ZnIn2S4 in P3m1 by r2SCAN -> atomic volume 23.2 Å3/atom; vs experiment: ZnIn2S4 (R3m): volume = 22.90 Å³/atom (diffraction)
GaNbTe in P4/nmm, tetragonal by r2SCAN+rVV10 -> net magnetic moment μ 0.00 μ_B/atom
Na₃PO₄ in P2₁3, cubic by r2SCAN -> net magnetic moment μ 0.00 μ_B/atom
BrF₃ in Cmc2₁, orthorhombic by HSE06 -> calculated energy gap 4.12 eV
KCuO2 in Cmcm by r2SCAN+rVV10 -> atomic volume 16.8 Å3/atom; vs experiment: volume = 17.39 Å³/atom (diffraction)
Tl₂CaO₂ in P-3m1, trigonal by r2SCAN -> net magnetic moment μ 0.00 μ_B/atom
RbBi₂F₇ in Cmm2, orthorhombic by r2SCAN -> effective mass of electrons 0.84 mₑ
Cu₃TaTe₂S₂ in Cmm2, orthorhombic by r2SCAN -> net magnetic moment μ 0.00 μ_B/atom
NaInPb6 in P-6m2 by r2SCAN -> calculated energy gap 0.00 eV
NaBaLaCl₆ in P3, trigonal by r2SCAN (remark: without LO-TO splitting) -> maximum zone-center phonon frequency (no LO-TO splitting) 229 cm-1
SrIrGe₃ in I4mm, tetragonal by PBEsol -> calculated energy gap 0.00 eV
BaHoFe₂O₅ in P4/mmm, tetragonal by PBEsol (remark: 4f levels left out) -> calculated energy gap 0.00 eV
SrCu₂Ge₂ in I4/mmm, tetragonal by r2SCAN -> atomic volume 18.4 Å3/atom
La₅DyAl₂ in Amm2, orthorhombic by PBEsol -> atomic volume 28.5 Å3/atom
NaNbS₂ in P6₃/mmc, hexagonal by G0W0 with spin-orbit coupling -> calculated energy gap 1.19 eV
Li₂MgPdO₃ in Pmm2, orthorhombic by r2SCAN -> net magnetic moment μ 0.00 μ_B/atom
Li₄Mg₂AlSi in P3m1, trigonal by r2SCAN -> heat of formation -0.15 eV/atom
W₂MoSe₄S₂ in P3m1, trigonal by r2SCAN+D4 -> atomic volume 21.6 Å3/atom
fergusonite YNbO4 in C2/c by r2SCAN -> atomic volume 12.3 Å3/atom; vs experiment: volume = 12.36 Å³/atom (diffraction)
ScPtP in Pnma, orthorhombic by r2SCAN+rVV10 -> heat of formation -1.36 eV/atom
Zr₃C₂ in C2/c, monoclinic by r2SCAN -> atomic volume 15.7 Å3/atom
KNa2Mg2Sb4 in P4/nmm by r2SCAN -> net magnetic moment μ 0.00 μ_B/atom
NaCuO₂ in C2/m, monoclinic by HSE06 -> calculated smallest valence-to-conduction band separation at the same k-point 2.86 eV
Cs₂H(SH) in P4mm, tetragonal by r2SCAN+rVV10 -> heat of formation -0.67 eV/atom
Lu₂ZrO₅ in I-4m2, tetragonal by r2SCAN -> net magnetic moment μ 0.00 μ_B/atom
ScGe₂Cl₆F in P-6m2, hexagonal by rev-vdW-DF2 -> density ρ 2.74 g/cm^3, energy relative to competing phases 215 meV per atom
AcAlSi in I41md by PBEsol -> line resistivity at 8 nm linewidth and 300 K (square cross-section) 105.8 μΩ-cm
LiBiS2 in P4/nmm by r2SCAN+rVV10 -> net magnetic moment μ 0.00 μ_B/atom
KBa₃SnSb in Pmc2₁, orthorhombic by r2SCAN+rVV10 -> net magnetic moment μ 0.00 μ_B/atom
BaTaNbO₆ in P-3, trigonal by PBEsol -> density ρ 6.09 g/cm^3
CsAuSe₂ in C2/c, monoclinic by r2SCAN+rVV10 -> atomic volume 33.1 Å3/atom
Ca₂Os₂I in P6₃/mmc, hexagonal by r2SCAN+rVV10 -> density ρ 7.41 g/cm^3, energy relative to competing phases -4 meV per atom, cohesive energy 5.17 eV/atom, density of states at the Fermi energy 0.22 per eV per atom